RbNbF6 in R-3; DD-r2SCANH with spin-orbit coupling; calculated bandgap: 11.10 eV
RbNa5As2 in P-3m1; r2SCAN+rVV10; ρ_calc: 2.69 g cm⁻³; formation energy with respect to competing phases: 5 meV per atom; cohesive energy of the solid: 2.10 eV atom⁻¹
Hg2Cd3S4Cl2 in Cm; r2SCAN+rVV10; magnetic moment per atom: 0.00 μ_B/atom
Cs2KAuSe2 in Ibam, No. 72; PBEsol; magnetic moment per atom: 0.00 μ_B/atom
RbYO2 in P6_3/mmc, No. 194; HSE06; calculated Eg^dir: 5.44 eV
GaNbO4 in C2/m, No. 12; DD-r2SCANH with spin-orbit coupling; bandgap difference (lowest direct − fundamental, DD-r2SCANH): 0.29 eV
K2MoBr4 in P4/mmm, No. 123; r2SCAN+U; cell volume per atom: 35.4 Å^3/atom
SrMgP2Se6 in P-31c, No. 163; HSEsol; calculated Eg^dir: 3.20 eV; ρ_calc: 4.03 g cm⁻³
EuIr2Si2 in P4/nmm, No. 129; r2SCAN; ρ_calc: 11.49 g cm⁻³; formation energy with respect to competing phases: 56 meV per atom; cohesive energy of the solid: 6.15 eV atom⁻¹; N(EF): 0.71 per eV per atom
Mo3C2 in Cmcm, No. 63; r2SCAN; ρ_calc: 9.15 g cm⁻³; cohesive energy of the solid: 6.45 eV atom⁻¹; N(EF): 0.382 per eV per atom
CeTa2B2N2 in R-3m; PBE; formation energy: -1.02 eV atom⁻¹
Tl2PdSnS4 in I4/mcm, No. 140; HSE06; calculated Eg^dir: 1.74 eV
SrPt2Al in Cmcm, No. 63; PBE; formation energy: -0.86 eV atom⁻¹
Sb2O3 in Fd-3m, No. 227; a Pourbaix diagram (r2SCAN+D4, with tabulated energies of ions and oxides); max. dissolved or volatilized atom fraction (O and H not counted, pH 1, E = −0.7 to 0.7 V): 100 %; V(O-containing solid products)/V(parent) at maximum ΔG_pbx over −0.7 to 0.7 V, pH 1: 0.0; max. ΔG_pbx (pH 1, −0.7 to 0.7 V): 1.25 eV atom⁻¹
Y2Ta3Si2B2 in P2_1/c, No. 14; PBE; cell volume per atom: 16.2 Å^3/atom
EuAu2In in Cmcm, No. 63; PBE; ρ_calc: 11.38 g cm⁻³; formation energy with respect to competing phases: 18 meV per atom; cohesive energy of the solid: 3.20 eV atom⁻¹; N(EF): 0.73 per eV per atom
KAcF4 in P-6, No. 174; r2SCAN; cell volume per atom: 16.7 Å^3/atom
Y3O4Cl in Cmcm; HSE06; formation energy: -3.55 eV atom⁻¹
Mg5Ir2Pt in P4/nmm, No. 129; r2SCAN; formation energy: -0.48 eV atom⁻¹
LaCo3Ni2 in P6/mmm, No. 191; r2SCAN; cell volume per atom: 14.3 Å^3/atom
Li2AgB2 in P-3m1, No. 164; r2SCAN; magnetic moment per atom: 0.00 μ_B/atom
SrPtO3 in Cmcm, No. 63; vdW-DF3-opt2; energy required to liberate one O2 molecule: 2.11 eV per molecule
CaBeF4 in I41/a; r2SCAN; calculated Eg^dir: 9.07 eV
SrTaO2N in Ima2; HSE06; formation energy: -2.49 eV atom⁻¹